Simulation summary

* hexagonal GaBN2 (P-62m), at 0.5 gigapascals: rev-vdW-DF2 mean electron effective mass 0.39 electron masses
* tetragonal CdMg2ZnTe4 (P-42m), uniaxial strain ∥ [100]: +2%: DFT (PBEsol) lattice constant c 6.318 Å, density 4.735 g/cm³, mean distance to the nearest neighbour 2.707 Å, shortest distance from Te to its first shell of neighbours 2.655 Å, longest distance from Te to its first shell of neighbours 2.815 Å, mean transverse strain -0.784 %
* CoFe (P4/mmm): PET-OMat-S (machine-learned potential) volume 11 Å³ per atom [observed: CoFe (Pm-3m): volume = 11.66 Å³/atom (diffraction)]
* tetragonal FePt2Ni5 (P4/mmm): r2SCAN meta-GGA density of states within about 0.2 eV of the Fermi level 0.910 states/eV per atom, spin polarisation near the Fermi level -67.74 %, largest spin moment on one atom 3.236 μB
* rhombohedral ZnTlInO4 (R3m): PBE0 computed band gap 1.8 eV
* trigonal PbSiN2 (P3m1): MACE-MPA-0+D3(BJ) (machine-learned potential) (remark: without LO-TO splitting) highest zone-center phonon frequency 829 cm⁻¹
* rhombohedral LaZrBr2 (R3m), -1% equibiaxial strain in (0001): PBE+D3(BJ) volume 28 Å³ per atom
* hexagonal In2GaAlSe6 (P-6m2): DFT (PBE) lowest optical phonon at the zone centre (negative if imaginary) -143.3 cm⁻¹
* WMoS4, sheet, +1.5% uniaxial strain along a shortest lattice vector, other dimensions held: SCAN electron affinity 4.4 eV
* Ge9Si (R3m): GFN1-xTB (tight binding) (remark: without LO-TO splitting) highest zone-center phonon frequency 312 cm⁻¹
* orthorhombic RbVFeO6 (Imma): DFT-LDA (remark: doubtful) density of states within about 0.4 eV of the Fermi level 0.519 states/eV per atom, spin polarisation near the Fermi level 30.45 %
* β-Hg2MoO4 (P21/c), uniaxial strain ∥ [001]: +1.6%: r2SCAN+D3(BJ) longest distance from Hg to its first shell of neighbours 2.213 Å, mean transverse strain -0.613 %
* cubic CuIn5O8 (F-43m), uniaxial strain ∥ [001]: +1.5%: DFT (PBE) volume 14 Å³ per atom
* GaSb, uniaxial strain ∥ [001]: +1.6%: DFT (PBEsol) energy relative to the unstrained cell 1.192 meV/atom, uniaxial stress, positive in tension 0.904 GPa
* NbSTe (P-6m2): rev-vdW-DF2 volume 22 Å³ per atom
* trigonal GaAl2 (P-3m1), -2.4% equibiaxial strain in (0001): DFT-LDA (remark: doubtful: the k-mesh, or the interpolation on it, may be too coarse) lowest optical phonon at the zone centre (negative if imaginary) 53.04 cm⁻¹